{"formula": "monoclinic Zr3C2O(131) surface", "sg": "C2/m, monoclinic", "case": "terminated by Zr3C2O over Zr3C2O", "xc": "DFT (r2SCAN)", "directionally averaged tensile surface stress [N/m]": 2.7}
{"formula": "trirutile ZnTa2O6", "case": "Ta monovacancy (V_Ta), under the most favorable growth conditions for the defect", "xc": "r2SCAN with HSE06 band edges", "defect formation energy ΔHD,q (q = +3, EF = EV) [eV]": 4.40, "defect formation energy ΔHD,q (q = +2, EF = EV) [eV]": 5.88, "defect formation energy ΔHD,q (q = 0, EF = EV) [eV]": 7.35, "defect formation energy ΔHD,q (q = -1, EF = EV) [eV]": 8.91, "defect formation energy ΔHD,q (q = -2, EF = EV) [eV]": 10.53, "defect formation energy ΔHD,q (q = -3, EF = EV) [eV]": 12.32}
{"formula": "OII-HfO2", "case": "H in an interstitial position (H_i)", "xc": "hybrid DFT (HSE06)", "charge-state transition level (+1/-1) referenced to the VBM [eV]": 3.92, "charge-state transition level (+1/-1) under the CBM [eV]": 1.06}
{"formula": "orthorhombic CaAlO(BO3)", "sg": "Ccc2, orthorhombic", "case": "Si dopant on a B site (Si_B)", "xc": "r2SCAN with HSE06 band edges", "remark": "further charges may be stable", "FWHM at 300 K of the luminescence from hole capture by a centre of charge -1 [eV]": 0.79}
{"formula": "orthorhombic BaSrTa2O7", "sg": "Immm, orthorhombic", "xc": "DFT (r2SCAN)", "volume [A^3/atom]": 14, "experimental value": "volume 14.35 Å³/atom (diffraction)"}
{"formula": "trigonal SrGeTeO6", "sg": "P312, trigonal", "case": "Li dopant on a Sr site (Li_Sr), under the most favorable growth conditions for the defect", "xc": "r2SCAN with HSE06 band edges", "remark": "further charges may be stable", "defect formation energy E^f for a mid-gap Fermi level [eV]": 1.68}
{"formula": "triclinic C14H20CoCuN4O12(100) surface", "sg": "P-1, triclinic", "case": "terminated by O over H and HO, from the bulk band edges", "xc": "r2SCAN+rVV10", "IP [eV]": 5.3}
{"formula": "cubic BaB6(100) surface", "sg": "Pm-3m, cubic", "case": "terminated by half a layer of Ba over B", "xc": "DFT (r2SCAN)", "vacuum work function [eV]": 2.4, "experimental value": "work function 3.4 eV ((100) face, 300 K, field-emission retarding potential)"}
{"formula": "tetragonal AgCuGa2Se4", "sg": "I-4, tetragonal", "case": "Se self-interstitial (Se_i)", "xc": "r2SCAN with HSE06 band edges", "free-to-bound emission linewidth at 300 K (electron capture in charge state +1) [eV]": 0.24}
{"formula": "orthorhombic Cu2GeSe3(010) surface", "case": "terminated by CuSe over GeSe", "xc": "DFT (r2SCAN)", "directionally averaged tensile surface stress [N/m]": -0.2}
{"formula": "wurtzite ZnTe", "sg": "P63mc", "case": "Te vacancy, in the growth that favours it most", "xc": "r2SCAN+rVV10 with HSE06 band edges", "remark": "further charges may be stable", "defect formation energy E^f for a mid-gap Fermi level [eV]": 2.45}
{"formula": "trigonal SrMg2S3", "sg": "P-3m1, trigonal", "case": "antisite Sr on the Mg sublattice (Sr_Mg)", "xc": "r2SCAN with HSE06 band edges", "no. of unpaired e⁻ (charge +1)": 1, "no. of unpaired e⁻ (charge 0)": 0.00}